{"formula": "BeGeN2", "sg": "Pna21", "case": "(100) surface, 12.9 Å film", "xc": "HISS", "remark": "doubtful: it includes the strain energy of another functional's geometry", "surface energy [J m-2]": 2.3}
{"formula": "Tl₂CdGeS₄", "sg": "I4̄2m, tetragonal", "xc": "GGA-PBEsol", "effective mass of electrons [m_e]": 0.43}
{"formula": "Mg4VN4", "sg": "P-43m", "case": "C substituting for N, 25% C", "xc": "GGA-PBEsol", "cell parameter a [Å]": 4.803, "average of the 5 shortest interatomic distances from the doping site [Å]": 2.186, "relative change in volume per atom [%]": 1.642}
{"formula": "AcSbOSe₂", "sg": "P4/nmm, tetragonal", "case": "freestanding sheet, 1-layer-thick film", "xc": "r²SCAN+rVV10", "cleavage energy E_cl [J m-2]": 0.5}
{"formula": "Ca₂BeN₂", "sg": "I4/mmm, tetragonal", "case": "O incorporated on the N sublattice (ON), sublattice concentration 1/10", "xc": "r²SCAN", "remark": "doubtful", "total spin moment per cell [μB]": 0.291, "max. atomic spin moment m_s [μB]": 0.008}
{"formula": "SrSi2-type barium silicide", "case": "Re incorporated on the Si sublattice (ReSi), sublattice concentration 1/16", "xc": "mBJ", "remark": "doubtful: the moment doesn't fit the electron count, so bands are partly filled on this k-mesh", "total spin moment per cell [μB]": 0.711, "max. atomic spin moment m_s [μB]": 0.283}
{"formula": "Zr₄AuGe(101) surface", "sg": "P4/mcc, tetragonal", "case": "film thickness 4.2 Å", "xc": "r²SCAN", "surface energy [J m-2]": 1.7}
{"formula": "Ti2InN", "sg": "R-3m", "case": "Sn substituting for In, 1 in 7", "xc": "HSEsol", "DOS within ~0.4 eV of E_F [states/eV per atom]": 0.372}
{"formula": "SnS (stannous sulfide)", "sg": "P4/nmm, tetragonal", "case": "(001) surface, film thickness 11.8 Å", "xc": "DFT-LDA", "E_vac − E_CBM [eV]": 3.7, "lab value": "SnS (Pnma): electron affinity 3.65 eV (single crystal, 300 K, XPS and IPES)"}
{"formula": "Ca2AuAg", "sg": "Fm-3m", "xc": "HSE", "DOS within ~0.4 eV of E_F [states/eV per atom]": 0.550}
{"formula": "wolframite-type magnesium molybdate", "case": "Cr incorporated on the Mo sublattice (CrMo), sublattice concentration 1/4", "xc": "r²SCAN", "substitution energy E_sub [eV]": 2.5}
{"formula": "La₃AuZn₂(110) surface", "sg": "P4/mmm, tetragonal", "case": "film thickness 7.9 Å", "xc": "GGA-PBEsol", "remark": "doubtful", "DOS within ~0.2 eV of E_F [states/eV per atom]": 1.110}
{"formula": "CaSn2Te3", "sg": "Immm", "case": "(100) surface, 11.2 Å film", "xc": "DFT-LDA", "E_vac − E_CBM [eV]": 4.1}
{"formula": "Pd₃S(100) surface", "sg": "Cmcm, orthorhombic", "case": "film thickness 3.7 Å", "xc": "HSE", "remark": "doubtful: it includes the strain energy of another functional's geometry", "surface energy [J m-2]": 1.3}
{"formula": "ZrAu2", "sg": "I4/mmm", "case": "Pd substituting for Au, 1 in 18", "xc": "r²SCAN", "substitution energy E_sub [eV]": -0.7}
{"formula": "SrNiSnSi", "sg": "Pm, monoclinic", "xc": "optB86b-vdW", "DOS within ~0.4 eV of E_F [states/eV per atom]": 0.476}
{"formula": "rutile vanadium(IV) oxide(100) surface", "sg": "P4₂/mnm, tetragonal", "case": "film thickness 6.8 Å", "xc": "PBEsol+U", "DOS within ~0.2 eV of E_F [states/eV per atom]": 0.241, "spin polarisation of the electronic states near the Fermi level [%]": 100, "max. atomic spin moment m_s [μB]": 1.676}
{"formula": "Fe3Co2Ni7", "sg": "Pm", "xc": "GGA-PBEsol", "cell parameter a [Å]": 4.943, "lattice parameter b [Å]": 3.469, "c-axis length [Å]": 7.806}
{"formula": "Sr₄Ti₄O₁₁", "sg": "Pmm2, orthorhombic", "case": "N incorporated on the O sublattice (NO) (site 1 of 5), sublattice concentration 1/22", "xc": "r²SCAN", "substitution energy E_sub [eV]": 3.2}
{"formula": "AlNbCN(112̄0) surface", "sg": "P3m1, trigonal", "case": "film thickness 6.4 Å", "xc": "DFT-LDA", "E_vac − E_CBM [eV]": 3.8}
{"formula": "La₃Bi₂S", "sg": "P3̄m1, trigonal", "case": "P incorporated on the S sublattice (PS), sublattice concentration 1/4", "xc": "r²SCAN", "cell parameter a [Å]": 4.537, "c-axis length [Å]": 11.13, "average of the 6 shortest interatomic distances from the doping site [Å]": 3.052, "relative change in volume per atom [%]": 0.657}
{"formula": "Cd2MnSbO6", "sg": "C2/m", "case": "Bi substituting for Cd, 1 in 8", "xc": "PBEsol+DMFT", "remark": "not the ground state", "largest paramagnetic-state d-shell local moment at long times [μB]": 4.720, "highest instantaneous on-site magnetic moment of the d electrons [μB]": 4.748}
{"formula": "D03 Fe₃Ga", "xc": "AM05", "DOS within ~0.4 eV of E_F [states/eV per atom]": 0.981, "spin polarisation of the electronic states near the Fermi level [%]": -40.29, "max. atomic spin moment m_s [μB]": 2.453, "lab value": "ordered moment 2.5 μB (for Fe)"}
{"formula": "CoCu", "sg": "R-3m", "case": "(11-20) surface, 6.2 Å film", "xc": "r²SCAN+rVV10", "work function Φ [eV]": 4.5}